AlScY2O6, (11-20) slab, approximately 8 Å thick, with S on the outermost O sites
functional: optB88-vdW
calculated band-gap energy: 2.96 eV

Zn4S3Se (space group P3m1), (11-20) surface, 9.6 Å film
functional: GGA-PBEsol
E_vac − E_CBM: 3.59 eV

Si2CGe (space group Cm, monoclinic)
functional: PET-OMat-S (machine-learned potential)
formation energy: 0.29 eV per atom

zinc-blende ZnS, oxygen at the sulfur position, substitution level 1/16
functional: r²SCAN
lattice parameter a: 5.336 angstrom
average distance from the dopant site to its 4 nearest neighbors: 2.046 angstrom
volume change per atom: -2.829 %

ordered Bi2Te2.5S0.5, free-standing 2D crystal
functional: HSE
remark: doubtful: it includes the strain energy of another functional's geometry
ΔE_mix vs. isostructural 2D Bi2Te3 and 2D Bi2S3: 18.80 meV per atom

ordered Hg0.2Zn0.8S (space group Cm, monoclinic), bismuth at the sulfur position (site 3 of 5), substitution level 1/15
functional: GGA-PBEsol
average distance from the dopant site to its 4 nearest neighbors: 2.809 angstrom
volume change per atom: 2.420 %

MgZn3S3Se (space group Pm)
functional: r²SCAN
formation energy: -1.10 eV per atom

rhombohedral CrBr3, free-standing 2D crystal, thickness 1 layer
functional: LDA
calculated band-gap energy: 1.34 eV
lab value: bulk CrBr3 (R-3): optical gap = 1.48 eV (1.6 K, photoluminescence)

TiCdCu2S4 (space group I-42m, tetragonal), neutral native titanium interstitial, 32-atom supercell
functional: GGA-PBEsol
maximum host-atom displacement: 0.237 angstrom

ordered Sn0.2Si0.8C (space group R3m, rhombohedral)
functional: GGA-PBE
remark: doubtful: it includes the strain energy of another functional's geometry
formation energy: 0.06 eV per atom

AgSn2 (space group Fm-3m)
functional: optB86b-vdW
remark: doubtful
density of states within about 0.2 eV of the Fermi energy: 0.573 states/eV per atom
average vF: 9.967 10⁵ m/s

GaAl5As4Sb2 (space group Cm, monoclinic)
functional: r²SCAN
avg. distance from Al to its 4 NNs: 2.528 angstrom
avg. distance from Ga to its 4 NNs: 2.543 angstrom

hexagonal WO3 (space group P6/mmm), (11-20) surface, 12.4 Å film
functional: r²SCAN
calculated minimum direct band gap: 1.451 eV
lab value: bulk WO3 (P21/c): smallest direct gap = 3.5 eV (direct optical gap, photoelectrochemical)

OsCaSrH6 (space group F-43m, cubic), (110)-oriented surface, 10.4 Å thick film
functional: HSE06@PBE
ionization potential (IP): 4.76 eV

ordered WTe0.25S1.75, free-standing 2D crystal
functional: PET-OMAD-S (machine-learned potential)
formation energy: -0.64 eV per atom

2H-MoTe2, free-standing 2D crystal, thickness 1 layer
functional: optB88-vdW
ionization potential (IP): 5.10 eV
lab value: MoTe2 (P63/mmc): ionisation energy = 4.9 eV ((0001) face, photoemission)